Simulation summary

In₂S₂Te (R3m, #160) by optPBE-vdW -> ΔHf -0.46 eV atom⁻¹
N (Cmcm, #63), 3 GPa by QSGW -> calculated min. direct gap 13.67 eV [expt.: N2 (Pa-3): optical gap = 8.5 eV (film, 6 K, VUV absorption)]
WSe₃ (Pm3̄m, #221) by SevenNet-0 (machine-learned potential) (remark: doubtful: it includes the strain energy of another functional's geometry) -> total-energy difference E − E_P4/mbm 292.1 meV per atom
W₂MoSe₆ (P6̄m2, #187), under biaxial strain of -1.5% in the (0001) plane by evGW0@r²SCAN -> calculated band-gap energy 1.58 eV
BaSrPb₂Se₄ (P2/m, #10) by DD-PBE0 -> calculated band-gap energy 2.06 eV
Hf₂FeSi (Pmmn, #59) by DFT (PBEsol) -> ΔHf -0.61 eV atom⁻¹
Ge₈H₁₉AlCl₂N₂ (P2₁, #4) by r²SCAN+D3(BJ) -> hole effective mass mh* harmonically averaged over directions 2.260 m0
MgAg₂SiTe₄ (I4̄2m, #121), -1.5% uniaxial strain parallel to [110] by DFT (PBEsol) -> me* 0.09 m0
ScO₂ (C2/m, #12) by AM05 -> calculated min. direct gap 3.503 eV
CdWF₆ (R3̄, #148) by DFT (PBEsol) -> crystal density 3.736 g cm⁻³, mean nearest-neighbour (NN) spacing 2.055 Å, cell parameter a 5.912 Å, c-axis lattice parameter 18.07 Å, average distance from the W site to its 6 nearest neighbors 1.850 Å
RbKMg₂BiSb (Aem2, #39) by DFT (PBEsol) (remark: doubtful) -> hole effective mass mh* harmonically averaged over directions 0.450 m0
CoPdNi4 (C2/m), -1.5% uniaxial strain along [100] by PET-OMat-S (machine-learned potential) -> ΔE vs. the undeformed cell 1.129 meV per atom, uniaxial stress (tension positive) -2.031 GPa
TiGa₄ (Im3̄m, #229) by r2SCAN meta-GGA -> ΔHf 0.00 eV atom⁻¹
CaO₄ (C2/c, #15) by OFR2 -> density of electronic states g(E) within roughly 0.2 eV on either side of the Fermi level 0.845 states/eV per atom
tetragonal SrZrO₃ (I4/mcm, #140) by r2SCAN meta-GGA -> cell parameter a 5.777 Å, c-axis lattice parameter 8.365 Å, crystal density 5.397 g cm⁻³, mean nearest-neighbour (NN) spacing 2.198 Å, shortest Zr nearest-neighbour distance 2.091 Å, longest Zr bond length in the first coordination shell 2.096 Å [expt.: a = 5.85, c = 8.295 Å (tetragonal, high-temperature form, above 900 C), density = 5.3 g/cm³ (tetragonal perovskite, 1173 K, theoretical density)]
Ag₂SnCl₆ (R3̄, #148), under biaxial strain of -3% in the (0001) plane by PET-OMAD-S+D3(BJ) (machine-learned potential) -> mean atomic volume 21.7 Å³/atom
Zn₈S₅Se₂Te (P3m1, #156) by sX-LDA -> calculated min. direct gap 0.806 eV
Sc₂Pt₆B (Fm3̄m, #225) by AM05 -> ΔHf -0.96 eV atom⁻¹
Y₅Ga₃N₈ (C222, #21) by HSE06 hybrid DFT (remark: doubtful) -> me* 0.37 m0
RaSrSTe (R3m, #160) by HSE06 hybrid DFT -> calculated min. direct gap 2.966 eV, hole effective mass mh* harmonically averaged over directions 0.497 m0, G_VRH 21.42 GPa, E_VRH 53.83 GPa, single-crystal elastic constant C11 61.17 GPa, single-crystal elastic constant C12 21.94 GPa
Cu3Au-type PtNi₃, +3.6% shear deformation between [110] and [001] by DFT (PBEsol) -> spectral reflectance at 589 nm 70.91 %, RI at 589 nm 2.411, imaginary refractive index (589 nm) 4.638, RI at 193 nm 1.399, imaginary refractive index (193 nm) 1.736
La₂BiTe (Pmmm, #47) by DFT (PBEsol) -> mean atomic volume 34.0 Å³/atom
FrKLiAuTe₂ (P3m1, #156) by DFT (PBEsol) -> ΔHf -0.80 eV atom⁻¹
CsSnF₃ (R3c, #161) by LAK -> mean atomic volume 22.6 Å³/atom [expt.: CsSnF3 (P21/c): volume = 22.72 Å³/atom (296 K, diffraction)]